At the r2SCAN+D3(BJ) level, ordered MoS0.25Se1.75 (Pm) (uniaxial [100] strain of -1%) shows a volume of 20 A^3/atom.
According to PBE, CuCo2Ru (Cm) ((100) in-plane biaxial strain of -3%) has a first-shell Cu bond distance (max.) of 2.661 Å.
According to LAK, BaInAs (I41md) has a theoretical E_gap of 0.0 eV.
At the PBE level, YCo3B2 (P6/mmm) (+2% biaxial strain in the (0001) plane) shows a lattice parameter a of 5.100 Å, a unit-cell edge length c of 2.963 Å, a density of 7.147 g/cm^3, a mean nearest-neighbor separation of 2.231 Å, a shortest Y–neighbor distance in the first coordination shell of 2.945 Å and a first-shell Y bond distance (max.) of 2.963 Å. As measured, unstrained YCo3B2 (P6/mmm) has a = 5.051, c = 3.035 Å (diffraction).
At the PBE level, Ga2PdLa (Cmmm) shows a lattice parameter a of 4.335 Å, a b of 18.49 Å, a unit-cell edge length c of 4.340 Å, a density of 7.345 g/cm^3 and a mean nearest-neighbor separation of 2.735 Å.
According to PBEsol, CdHg6Li (P4/mmm) has a DOS within ~0.2 eV of EF of 0.309 states/eV per atom.
According to PBEsol, Ba5P4 (Pnma) has a lattice parameter a of 8.286 Å, a b of 16.42 Å, a unit-cell edge length c of 8.375 Å, a density of 4.724 g/cm^3, a mean nearest-neighbor separation of 2.982 Å and a shortest Ba–neighbor distance in the first coordination shell of 3.162 Å. In the lab, Ba5P4 (Pnma) shows a = 8.33, b = 16.503, c = 8.405 Å (diffraction, on the paper's own axes).
At the WC level, NaTlI2 (P4/mmm) shows a me* of 0.44 mₑ.
At the PBE+D4 level, AlIn2P2As (P3m1) (remark: without LO-TO splitting) shows a top zone-centre optical mode of 377 cm-1.
According to SevenNet-l3i5 (machine-learned potential), ordered Ta0.5Nb0.5O2 (Cmmm) has a volume of 12 A^3/atom.
At the PET-OMAD-S+D3(BJ) (machine-learned potential) level, ordered WS0.5Se1.5 (P-3m1) shows an enthalpy of formation of -0.7 eV atom⁻¹.
According to PET-OMat-S+D3(BJ) (machine-learned potential), InY2N3 (Immm) has a volume of 14 A^3/atom.
According to LDA+U, SbFeO3 (R3c) (FM) has a total magnetic moment per atom of 1.0 μ_B/atom.
According to PET-MAD-S 1.6 (machine-learned potential), CdHg3S2Te2 (P4/mmm) has a volume of 25 A^3/atom.
According to r2SCAN, ordered Zr0.5Ti0.5Ge (P4/mmm) has a volume of 19 A^3/atom.
According to PBEsol, Na2WO4 (Fd-3m) (-3% uniaxial strain along [111]) has a lattice parameter a of 9.076 Å, a density of 5.226 g/cm^3, a mean nearest-neighbor separation of 1.947 Å, a shortest W–neighbor distance in the first coordination shell of 1.785 Å, a first-shell W bond distance (max.) of 1.787 Å and a mean transverse normal strain of 0.923 %. In experiments on unstrained Na2WO4 (spinel, Fd-3m), a = 9.108 Å.